Calculated properties

With r²SCAN, we obtain for the (001) SrAu2P4 surface (Fddd) an ionization potential of 2.60 eV. Calculations on the (101) surface of BeAl2SiN4 (I-42m) with r²SCAN yield a surface energy of 3.06 J/m2. With r²SCAN, we obtain for Ba6VO8 (Fm-3m) a shear modulus of 41 GPa and a Young's modulus of 106 GPa. Calculations on Rb2NaZn2H5C4O14 (P21/c) with r²SCAN yield a magnetic moment of 0.00 μB/atom. With r²SCAN, we obtain for the (103) ordered Mg0.5Cd0.25Zn0.25Se surface (I-42m) a surface energy of 0.59 J/m2. Calculations on an interstitial C atom in chromium diphosphide (C2/m) with r²SCAN yield a binding energy of one added C atom of -3.75 eV, a volume that one added C atom takes up of 13.0 Å³ and a change of the cell's net moment with one C atom added of 0.33 μB. With r²SCAN, we obtain for TaPt6Zn (P4/mmm) a formation energy of -0.65 eV/atom. Calculations on ZrMoO4 (I41/amd) with r2SCAN+rVV10 yield a volume of 10.4 Å³/atom. Calculations on the (101) W2Si surface (Fddd) with r²SCAN yield a surface energy of 2.61 J/m2. Calculations on ScMn6Ge6 (P6/mmm) with r²SCAN yield an energy of the cheapest swap of two unlike atoms of 2.48 eV. With r2SCAN+rVV10, we obtain for Cu2HgGeSe3S (Cm) a bulk modulus of 70 GPa. Calculations on CuTi2O5 (C2/c) with HSE yield a theoretical band gap of 3.50 eV. With HSE, we obtain for Ni2HTeO6 (P1) a theoretical band gap of 2.28 eV. With r2SCAN+rVV10, we obtain for SrZn2As2 (P-3m1) an electron effective mass of 0.17 m_e. With r2SCAN+rVV10, we obtain for the (111) surface of CaTlBi2 (P4/mmm) a work function of 3.68 eV. Calculations on Sr4Ti5Si4O22 (C2/m) with r²SCAN yield a density of 4.11 g/cm³, an energy above competing phases of -8 meV/atom and a cohesive energy of 6.51 eV/atom. Calculations on BaSr23Ni24O72 (Cm) with r2SCAN+U yield a density of 5.39 g/cm³ and an energy above competing phases of 2 meV/atom. With r²SCAN, we obtain for the (001) Mg2HfZr2 surface (I4/mmm) a surface energy of 0.84 J/m2. Calculations on Sc3IrO6 (R-3) with r²SCAN yield a density of 5.99 g/cm³, an energy above competing phases of 74 meV/atom and a cohesive energy of 6.66 eV/atom. Calculations on the (110) Ca2Fe7O11 surface (C2/m) with r²SCAN yield an adsorption energy of H2O on a metal or metalloid ion of -1.30 eV, an adsorption energy of NH3 on a metal or metalloid ion of -1.13 eV and an adsorption energy of H2O on a metal or metalloid ion less that of NH3 of -0.16 eV. Calculations on the (11-20) surface of InSbTe3 (R3m) with the study of adsorption in HSE06 (starting from r2SCAN+rVV10's structures) yield an adsorption energy of CO by HSE06 of -0.05 eV. With RPBE, we obtain for the (210) dinickel silicide surface (Pnma) an adsorption energy of H by RPBE of -0.42 eV, an adsorption energy of CO by RPBE of -1.247 eV and an adsorption energy of H less that of CO by RPBE of 0.83 eV. Calculations on dirubidium rhodizonate (C2/m) with r²SCAN yield a volume of 14.0 Å³/atom. As measured, RbC3O3 (C2/m) has a volume of 13.95 Å³/atom (223 K, diffraction). Calculations on Ba8FeNb7O28 (Cm) with r²SCAN yield a formation energy of -2.93 eV/atom. Calculations on the (013) Lu2WO6 surface (P2/c) with band alignment (HSE06, as a correction to r2SCAN+rVV10) yield a limiting barrier from rutile TiO2 by HSE06 of -0.34 eV, a barrier for holes from rutile TiO2 by HSE06 of -0.34 eV and a barrier for electrons from rutile TiO2 by HSE06 at the most stable face of 1.70 eV. Calculations on the (0001) TmAgSn surface (P63mc) with r2SCAN+rVV10 yield a surface energy of 1.60 J/m2. With r²SCAN, we obtain for Ba16Ag8Sc7AlO32 (I4/mmm) a density of 5.78 g/cm³, an energy above competing phases of 10 meV/atom and a cohesive energy of 5.46 eV/atom. With r²SCAN, we obtain for Zr2Co2In (P4/mbm) a bulk modulus of 123 GPa. Calculations on Be7Cd8SnGe16P32 (I-4) with r2SCANh yield a density of 4.15 g/cm³ and an energy above competing phases of 77 meV/atom. With r2SCAN+rVV10, we obtain for the (0001) surface of RuTa3S6 (P6322) a surface energy of 1.19 J/m2. With r²SCAN, we obtain for KSnO2 (P-1) a depth of the self-trapped electron's level of 1.98 eV, an electron self-trapping energy of 0.42 eV and a self-trapping energy of an electron on a metal or metalloid of 0.42 eV. Calculations on the (111) surface of L12 Pd3Au (Pm-3m) (slab: large) with RPBE yield an adsorption energy of OH by RPBE of 0.96 eV, an adsorption energy of OOH by RPBE of 4.11 eV and an adsorption energy of OH less that of OOH by RPBE of -3.147 eV.